{"formula": "CoNbTaTi", "sg": "F-43m", "case": "using the TiTaMoCo cell parameters", "xc": "r2SCAN", "elastic Debye temperature θ_D [K]": 356.5}
{"formula": "Bi2OS2", "sg": "P4/nmm", "xc": "r2SCAN", "conduction-band effective mass [m0]": 0.21}
{"formula": "Au5Ag5Pt2", "sg": "Pmmm", "case": "ε_[010] = -1%, uniaxial", "xc": "PBEsol", "atomic volume [Å^3/atom]": 16.4}
{"formula": "C30H18", "sg": "P2_1/c", "case": "external pressure of 4 GPa", "xc": "MS1", "conduction-band effective mass [m0]": 1.56}
{"formula": "NbZrC", "sg": "P-3m1", "case": "external pressure of 5 GPa", "xc": "r2SCAN", "atomic volume [Å^3/atom]": 15.2}
{"formula": "AgF2H", "sg": "R-3m", "case": "+2% biaxial strain in the (0001) plane", "xc": "rSCAN", "computed direct band gap [eV]": 1.882}
{"formula": "Al5Ni3", "sg": "C2/m", "xc": "optPBE-vdW", "atomic volume [Å^3/atom]": 13.5}
{"formula": "He (helium)", "sg": "Im-3m", "xc": "HSEsol", "conduction-band effective mass [m0]": 1.28}
{"formula": "Ti7TaN4", "sg": "P3m1", "xc": "r2SCAN+SOC", "electronic density of states near the Fermi level (within about 0.4 eV) [states/eV per atom]": 0.648}
{"formula": "Al5Sb3Te3", "sg": "Pmm2", "case": "+1% isotropic strain within the (001) plane", "xc": "PET-OMat-S+D3(BJ) (machine-learned potential)", "atomic volume [Å^3/atom]": 30.5}
{"formula": "Pt9MnSc2", "sg": "I4/mmm", "case": "ordered I4/mmm structure with 67% unlike-atom pairs", "xc": "r2SCAN", "remark": "not the ground state", "atomic volume [Å^3/atom]": 15.5}
{"formula": "In2CuNi2", "sg": "P3m1", "xc": "PET-OMat-S (machine-learned potential)", "bulk elastic modulus [GPa]": 103}
{"formula": "Zn3Au8", "sg": "C2/m", "xc": "optB86b-vdW", "electronic density of states near the Fermi level (within about 0.4 eV) [states/eV per atom]": 0.261}
{"formula": "BiZnCs", "sg": "P4/nmm", "xc": "HSE06", "computed E_g [eV]": 0.00}
{"formula": "NiCd5O6", "sg": "P31m", "xc": "SevenNet-l3i5 (machine-learned potential)", "C44 [GPa]": 18.57, "polycrystalline Poisson's ratio ν (Hill average)": 0.421, "v_L (polycrystal) [km/s]": 4.531, "polycrystalline shear wave velocity [km/s]": 1.669, "elastic Debye temperature θ_D [K]": 222.4}
{"formula": "ZnNa2Br2I2", "sg": "P1", "xc": "PBEsol", "lowest zone-centre optic mode frequency (negative when imaginary) [1/cm]": 28.72, "average high-frequency dielectric constant": 3.092, "polarization-averaged long-wavelength refractive index": 1.758}
{"formula": "AgTcF6", "sg": "R-3", "xc": "r2SCAN", "density [g/cc]": 4.675, "mean nearest-neighbour distance [angstrom]": 1.946, "lattice parameter a [angstrom]": 5.128, "cell length c [angstrom]": 14.96, "average nearest-neighbor distance at the 6-coordinate Tc site [angstrom]": 1.888}
{"formula": "Ag3TeSe3Br", "sg": "R3m", "xc": "PET-OMat-S (machine-learned potential)", "atomic volume [Å^3/atom]": 29.6}
{"formula": "Sn2ZrHf2Se10", "sg": "P-3m1", "xc": "rev-vdW-DF2", "formation energy per atom [eV atom⁻¹]": -0.94}
{"formula": "Hf2Ge", "sg": "I4/mcm", "case": "ε_[110] = -1.5%, uniaxial", "xc": "vdW-DF3-opt1", "strain energy per atom [meV per atom]": 3.171, "σ_uniaxial (tensile > 0) [GPa]": -3.344}
{"formula": "LaTaO4", "sg": "I41/amd", "xc": "MACE-MPA-0 (machine-learned potential)", "atomic volume [Å^3/atom]": 16.8, "lab value": "LaTaO4 (Cmc21): volume = 13.72 Å³/atom (diffraction)"}
{"formula": "MoW2NbTe8", "sg": "P3m1", "xc": "rVV10", "formation energy per atom [eV atom⁻¹]": -0.12}
{"formula": "BiInCuNi3", "sg": "P-6m2", "xc": "HISS+SOC", "computed E_g [eV]": 0.00}
{"formula": "c-indium sesquioxide", "case": "+0.75% isotropic strain within the (111) plane", "xc": "PBEsol", "atomic volume [Å^3/atom]": 13.2, "lab value": "unstrained In2O3 (Ia-3): volume = 12.94 Å³/atom (diffraction)"}